First-principles data

Cd2Zn3SSe4 (space group C2) / PET-OMAD-S (machine-learned potential) / formation energy: -0.65 eV/atom
Sc$_2$O$_2$ClBr (space group Pmm2, no. 25), sheet, number of layers: 1 / r²SCAN+D3(BJ)-ATM / formation energy: -3.22 eV/atom
ZrTaNbMoS8 (space group Pmm2) / rVV10 / formation energy: -1.15 eV/atom
K$_3$F$_2$Br (space group Immm, no. 71) / DFT (PBEsol) / formation energy: -2.41 eV/atom
Ni$_3$Co$_4$Fe (space group R3m, no. 160) / DFT (r2SCAN) / formation energy: 0.00 eV/atom
Zn3CdSe4 (space group Amm2) / hybrid DFT (HSE06) / formation energy: -0.78 eV/atom
SrCuGa2Al (space group I-4m2) / WC (remark: doubtful: it includes the strain energy of another functional's geometry) / formation energy: -0.36 eV/atom
ZrTeSe$_4$ (space group P2/m, no. 10) / rev-vdW-DF2 / formation energy: -0.67 eV/atom
Ga$_3$Al$_3$Ag$_2$Ca$_2$ (space group C2, no. 5) / PET-MAD-S 1.6 (machine-learned potential) / formation energy: -0.39 eV/atom
Ga5Al2Sb7 (space group I-4m2) / DFT (r2SCAN) / formation energy: -0.23 eV/atom
OsSbS (space group P2$_1$/c, no. 14) / DFT (r2SCAN) (remark: doubtful: two programs disagree under PBEsol) / formation energy: -0.35 eV/atom
Sn$_2$In$_3$PtSr$_3$ (space group P-62m, no. 189) / DFT (PBEsol) / formation energy: -0.64 eV/atom
Ga$_2$HgPo$_4$ (space group I-42m, no. 121) / DFT (r2SCAN) / formation energy: -0.20 eV/atom
Cu2HgIn2S5 (space group Cm) / r²SCAN+rVV10 / formation energy: -0.60 eV/atom
AlBaSiF (space group P4/nmm, no. 129) / r²SCAN-L (remark: doubtful: it includes the strain energy of another functional's geometry) / formation energy: -1.76 eV/atom
MoV$_2$Si$_2$ (space group P4/mbm, no. 127) / hybrid DFT (HSE06) / formation energy: -0.51 eV/atom
SnGe$_4$C (space group Cm, no. 8) / hybrid DFT (HSE06) (remark: doubtful: it includes the strain energy of another functional's geometry) / formation energy: 0.42 eV/atom
TiNi (space group P31m, no. 157) / DFT (r2SCAN) / formation energy: -0.38 eV/atom [expt.: TiNi (Pm-3m): formation enthalpy = -62.19 kJ/mol (solution calorimetry in liquid Al)]
In$_3$Al$_3$Rh$_2$ (space group Pmc2$_1$, no. 26) / DFT (PBEsol) / formation energy: -0.42 eV/atom
BiAu$_2$Mg (space group P4/mmm, no. 123) / PET-OMat-S (machine-learned potential) / formation energy: -0.31 eV/atom
Ti$_2$Sc$_2$SiGe (space group Imma, no. 74) / PET-OMAD-S (machine-learned potential) / formation energy: -0.76 eV/atom
In$_2$Zn$_2$Sc$_2$YLa (space group P-4m2, no. 115) / PBEsol+SOC (remark: doubtful: it includes the strain energy of another functional's geometry) / formation energy: -0.35 eV/atom
CuNiMg$_2$ (space group Fm-3m, no. 225) / hybrid DFT (HSE06) (remark: doubtful: it includes the strain energy of another functional's geometry) / formation energy: -0.12 eV/atom
Ag$_5$IrCa$_6$ (space group Cmmm, no. 65) / hybrid DFT (HSE06) (remark: doubtful: it includes the strain energy of another functional's geometry) / formation energy: -0.25 eV/atom